Simulation summary

compound, space group, system, functional, result, observed
Ni3Pd2Cu3, P4mm, -, DFT-r2SCAN, formation enthalpy 0.00 eV atom⁻¹, -
Ni2FeAlV2O8, "C2/m, no. 12", -, r2SCAN+U, formation enthalpy -2.11 eV atom⁻¹, -
La2CuO4, Cmce, -, r2SCAN+U, volume per atom 13.7 Å3/atom, volume 13.63 Å³/atom (diffraction)
Fe3BeSi2, "P-3m1, no. 164", -, DFT-r2SCAN, volume per atom 9.8 Å3/atom, -
Cr6Pt, "C2/m, no. 12", -, DFT-r2SCAN, largest site-resolved magnetic moment 3.08 μB; spontaneous magnetization 0.00 T; absolute value of the spin polarization at EF 0.00 %, -
Na2AgSiO4, "P4/nmm, no. 129", -, DFT-HSE06, magnetic moment 0.00 μB per atom, -
InTe2, "Pnma, no. 62", -, r2SCAN+rVV10, calculated E_gap 0.00 eV, -
Nb5N4, "C2, no. 5", -, "the learned potential PET-MAD, at its own relaxed structure and not DFT's", volume after relaxation with a machine learning potential 12.51 Å3/atom; ML-potential energy of formation for structures optimised with the same potential -1.103 eV atom⁻¹; energy relative to competing phases from a machine-learning potential at its own optimized geometries 130 meV/atom, -
Mg10MnBi6Te2, P3m1, -, r2SCAN+rVV10, "E(trial's own order) − E(lowest order found, collinear or not) 10.2 meV per magnetic atom; stabilisation energy of non-collinear magnetic order at fixed crystal structure 7.6 meV per magnetic atom; E(lowest collinear) − E(noncollinear) 7.3 meV per magnetic atom; energy gain of the most stable spin configuration, collinear or otherwise, over ferromagnetic alignment 77 meV per magnetic atom", -
Ti2Zn3Si, P4/mmm, -, DFT-r2SCAN, ρ 6.09 g cm⁻³; E_compound − E_competing phases 90 meV/atom; atomisation energy per atom 3.42 eV atom⁻¹; N(EF) 0.52 per eV per atom, -
HfFeP, "Pnma, no. 62", (1 1 2) facet, DFT-r2SCAN, surface energy σ 1.82 J m-2, -
ordered Cs0.4K0.2Li0.4I, "Pnma, no. 62", compare: mixture, DFT (LDA), LDA equilibrium volume 36.85 Å3/atom; energy of formation ΔEf (DFT-LDA) -1.403 eV atom⁻¹, -
BeCN2, I-4m2, -, DFT-r2SCAN, shear modulus 39 GPa; Young's modulus (Y) 107 GPa, -
ZnBe2Si3N6, "C222, no. 21", -, DFT-r2SCAN, electronic part of the relative permittivity at the r²SCAN level 4.51, -
InGaSnGe2Te, "Pmma, no. 51", (0 1 2) facet, r2SCAN+rVV10, electron work function 4.50 eV, -
LuIn3O6, P21/c, no spin, DFT-r2SCAN, formation enthalpy -2.29 eV atom⁻¹, -